Task: estimate the MACE-MPA-0 (machine-learned potential) result for LaRh2InSb (I4mm).
Answer: frequency of the lowest Γ-point optical mode (negative values denote imaginary frequencies) 69.52 cm-1

Q: What does vdW-DF-cx give for NiAs-type NiTe (P6_3/mmc) (remark: without LO-TO splitting)?
A: The top zone-centre optical mode is 210 cm-1.

Task: estimate the GGA-PBE result for PbWO5 (Pm).
Answer: harmonic average of the effective mass of holes over crystal directions 1.919 m₀

Task: estimate the GGA-PBE result for SnOS (P213) (remark: doubtful: the gap is so narrow that the bands may be crossed or inverted).
Answer: calculated E_g^dir 0.227 eV

Task: estimate the Stillinger-Weber (force field) result for Cd2HgS2Se (P3m1) ((0001) biaxial strain, ε_∥ = +1.6%, ε_⊥ = 0).
Answer: frequency of the lowest Γ-point optical mode (negative values denote imaginary frequencies) 54.41 cm-1

Measurements on Co (Fm-3m) find a bulk modulus of 182 GPa (300 K).
Task: estimate the GGA-PBE result for fcc Co.
Answer: bulk elastic modulus 218 GPa

Task: estimate the AM05 result for rock-salt HfC (Fm-3m) (+1% uniaxial strain along [001]) (remark: doubtful: the differences between the cells may be largely numerical noise or rounding).
Answer: frequency of the lowest Γ-point optical mode (negative values denote imaginary frequencies) 422.0 cm-1

Q: What does GFN1-xTB (tight binding) give for ordered Zr0.25Ti0.75O2 (P2/m)?
A: The average volume per atom is 10 Å³/atom.

Task: estimate the GGA-PBE result for GeSnSSe (R3m).
Answer: electron effective mass m* 0.16 m₀

Task: estimate the GGA-PBEsol result for Y2NiCoO6 (P-6m2) (remark: not the ground state).
Answer: average volume per atom 12 Å³/atom

Task: estimate the GGA-PBEsol result for MgScSe2I (I-4m2).
Answer: heat of formation -1.2 eV per atom

Q: What does GGA-PBEsol give for Nd2CoO4 (Fmmm) (remark: not the ground state)?
A: The average volume per atom is 12 Å³/atom.

Q: What does PW91 give for Co2CuIn (P3m1) (in the Co2CuAl lattice)?
A: The density of states within about 0.2 eV of the Fermi energy is 0.765 states/eV per atom and the maximum site-projected spin moment is 1.675 μB.

Q: What does PET-MAD-S 1.6 (machine-learned potential) give for Na6SbBi (P-6m2) (+0.5% strain applied along the [1-100] axis) (remark: without LO-TO splitting)?
A: The top zone-centre optical mode is 199 cm-1.

Task: estimate the GGA-PBE result for MgCu2 (I4/mmm) (+1.5% strain applied along the [100] axis) (remark: doubtful).
Answer: unit-cell parameter c 8.949 Å and largest Cu–ligand distance in the first coordination shell 3.230 Å

Q: What does GGA-PBE give for TiWO5 (Amm2) (under biaxial strain of +1.2% in the (001) plane) (remark: doubtful)?
A: The density of states within about 0.2 eV of the Fermi energy is 0.081 states/eV per atom.